At the DFT-PBEsol level, TiCrAlC in P6̄m2, No. 187 shows a mean atomic volume of 12.1 Å³/atom.
At the DFT-r2SCAN level, Hf₂SnN₄ in Cmcm, No. 63 shows a mean atomic volume of 12.1 Å³/atom.
According to DFT-PBEsol, Ru₃Co in P6₃/mmc, No. 194 has a mean atomic volume of 12.5 Å³/atom.
At the DFT-PBEsol level, PbSnS₂ in P3̄m1, No. 164 shows a mean atomic volume of 24.6 Å³/atom.
According to DFT-PBEsol, La₂Ir₂Cu in Immm, No. 71 has a mean atomic volume of 20.7 Å³/atom.
At the MACE-MPA-0 (machine-learned potential) level, YHfNi in P4/nmm, No. 129 shows a mean atomic volume of 21.8 Å³/atom.
According to MS0, strontium hydride fluoride in P4/nmm, No. 129 has a mean atomic volume of 16.6 Å³/atom.
As measured, ThS2 (Pnma) has a volume of 22.29 Å³/atom (diffraction). At the SevenNet-l3i5 (machine-learned potential) level, thorium disulphide in Fm3̄m, No. 225 shows a mean atomic volume of 25.2 Å³/atom.